Computed values

Task: estimate the BLYP result for HfSiC2 (P3m1) (+1% uniaxial strain along [0001], other dimensions held).
Answer: calculated energy band gap 1.29 eV

Q: What does mBJ give for Cu2SrO2 (No. 141) (+1.5% biaxial strain in the (001) plane)?
A: The calculated energy band gap is 2.16 eV.
In the lab, unstrained Cu2SrO2 (I41/amd) shows a band gap of 3.3 eV (298 K).

Task: estimate the HSE result for RaLi2GeSe4 (No. 121).
Answer: calculated energy band gap 2.45 eV

Task: estimate the HSE result for ScSrCsI6 (No. 149).
Answer: calculated energy band gap 3.83 eV

Q: What does GGA-PBEsol give for chalcopyrite AgAlS2 (I-42d) (at 1 GPa)?
A: The calculated energy band gap is 1.86 eV.
In experiments on AgAlS2 (I-42d) at ambient pressure, the band gap is 3.13 eV (single crystal, room-temperature gap).

Task: estimate the HSE06+D3(BJ) result for TeOF2 (No. 29).
Answer: calculated energy band gap 4.73 eV

Task: estimate the HSE result for Sc2CuLiSe4 (No. 121).
Answer: calculated energy band gap 2.65 eV

Task: estimate the HSE12s result for h-boron nitride (No. 194) (+3.6% shear strain between [11-20] and [0001]).
Answer: calculated energy band gap 5.65 eV
As measured, unstrained BN (h-BN, P63/mmc) has a band gap of 5.9 eV (approximate).

Task: estimate the HSE result for HgAg2GeSe3Te (No. 8) (at 3 GPa).
Answer: calculated energy band gap 0.53 eV

Q: What does r²SCAN give for ZrBa6Se8 (No. 225)?
A: The calculated energy band gap is 2.31 eV.

Q: What does DD-r2SCANH give for CaSr2Ra3Se3Te3 (No. 8)?
A: The calculated energy band gap is 3.15 eV.

Q: What does PBE0 give for Ti2CN4 (No. 164)?
A: The calculated energy band gap is 2.61 eV.